With DFT-r2SCAN, we obtain for Bi$_2$Se$_2$Te (I4/mmm, #139) a density ρ of 7.611 g/cm^3, an average nearest-neighbor distance of 3.053 Å, a cell parameter a of 4.818 Å, a c lattice constant of 13.22 Å and a ⟨d$_{NN}$⟩ (Se site, 4-fold coordination) of 2.856 Å. As measured, Bi2Se2Te (tetradymite structure, R-3m) has a density of 7.94 g/cm³ (from X-ray cell).
Calculations on MgTaAu$_6$ (P4/mmm, #123) with SevenNet-0 (machine-learned potential) (remark: without LO-TO splitting) yield a maximum zone-center phonon frequency (no LO-TO splitting) of 202 cm⁻¹.
Calculations on La$_2$PbI$_2$ (R$\bar{3}$m, #166) ((001) in-plane biaxial strain of +1%) with GW (G0W0@r2SCAN) yield a calculated direct band gap of 0.998 eV and a median optical transition energy E$_{med}$ of 2.678 eV.
With DFT-r2SCAN, we obtain for PtCd$_2$Ag$_2$ (Cm, #8) an average DOS within approximately ±0.2 eV of the Fermi level of 0.299 states/eV per atom.
With TM, we obtain for HfPdSb (P$\bar{6}$2m, #189) a formation energy per atom of -0.65 eV atom⁻¹.
With DFT-r2SCAN, we obtain for K2InBiI6 (No. 146) a cell volume per atom of 47.4 Å3/atom.
Calculations on C16H10ZnN4O2 (P-1) with DFT (LDA) (remark: doubtful: it includes the strain energy of another functional's geometry) yield a formation energy per atom of -0.19 eV atom⁻¹.
Calculations on PbSiO$_3$ (Pmmn, #59) (with the lattice vectors of PbCO$_3$) with LMBJ yield an electron effective mass of 0.85 m_e.
With SevenNet-0 (machine-learned potential), we obtain for Nb$_3$MoRu$_2$ (P4/mmm, #123) a frequency of the lowest Γ-point optical mode (negative values denote imaginary frequencies) of 60.53 cm⁻¹.
Calculations on C8H6Br4 (P-1) with PET-OMAD-S+D3(BJ) (machine-learned potential) yield a cell volume per atom of 13.7 Å3/atom. Measurements on C8H6Br4 (P-1) find a volume of 14.70 Å³/atom (100 K, diffraction).
Calculations on Cs4Hg2AsSb (Amm2) with PET-OMat-S (machine-learned potential) (remark: without LO-TO splitting) yield a maximum zone-center phonon frequency (no LO-TO splitting) of 151 cm⁻¹.
With DFT-PBEsol, we obtain for zeta-Mn2N (Pbcn) a total magnetic moment per atom of 1.16 Bohr magnetons per atom.
Calculations on Li$_{14}$Mn$_2$O$_9$ (P$\bar{3}$, #147) ((0001) in-plane biaxial strain of +2%) with HISS yield a calculated energy gap of 4.79 eV.
Calculations on NpCuS2 (P21/c) with DFT-PBEsol yield a maximum spin magnetic moment on a single atom of 3.806 Bohr magnetons.
With mBEEF, we obtain for CAl$_4$Br$_6$O (R3m, #160) (with the lattice vectors of CAl$_4$Cl$_6$O) a hole effective mass m$_h$* harmonically averaged over directions of 1.248 m_e.
With DFT-r2SCAN, we obtain for Sn3Ni2 (P-3m1) a formation energy per atom of 0.00 eV atom⁻¹.
With DFT-HSE06, we obtain for ordered Mg$_{0.6}$Hg$_{0.4}$Se$_{0.2}$Te$_{0.8}$ (R3m, #160) ((0001) in-plane biaxial strain of +2%) a cell parameter a of 4.630 Å, a c lattice constant of 54.48 Å, a density ρ of 5.238 g/cm^3, an average nearest-neighbor distance of 2.781 Å, a shortest Mg–neighbor distance in the first coordination shell of 2.731 Å and a longest Mg–neighbour distance in the first coordination sphere of 2.812 Å.
With DFT-PBEsol, we obtain for Co$_5$Pt$_4$ (I4/mmm, #139) an average DOS within approximately ±0.2 eV of the Fermi level of 1.095 states/eV per atom, a degree of spin polarisation around E$_F$ of -50.71 % and a maximum spin magnetic moment on a single atom of 1.802 Bohr magnetons.
With PET-OMat-S+D3(BJ) (machine-learned potential), we obtain for SrCaZnP$_2$ (Cmc2$_1$, #36) a cell volume per atom of 22.5 Å3/atom.
With DFT-HSE06, we obtain for Ba$_2$BiNbO$_6$ (I4/m, #87) a density ρ of 7.154 g/cm^3, an average nearest-neighbor distance of 2.178 Å, a cell parameter a of 6.011 Å, a c lattice constant of 8.641 Å and a ⟨d$_{NN}$⟩ (Bi site, 6-fold coordination) of 2.336 Å.
Calculations on ordered In$_{2.5}$Al$_{0.5}$P$_2$Bi (P3m1, #156) with SevenNet-l3i5 (machine-learned potential) yield a cell volume per atom of 29.4 Å3/atom.
Calculations on BaYBS$_4$ (C2/m, #12) with PET-MAD-S 1.6+D3(BJ) (machine-learned potential) yield a cell volume per atom of 22.8 Å3/atom.
With HSE12s, we obtain for Cd$_2$Zn$_4$S$_3$Se$_3$ (P3m1, #156) a calculated direct band gap of 1.849 eV.
Calculations on Li4B4TeSSe6 (P1) with DFT-HSE06 yield a formation energy per atom of -0.63 eV atom⁻¹.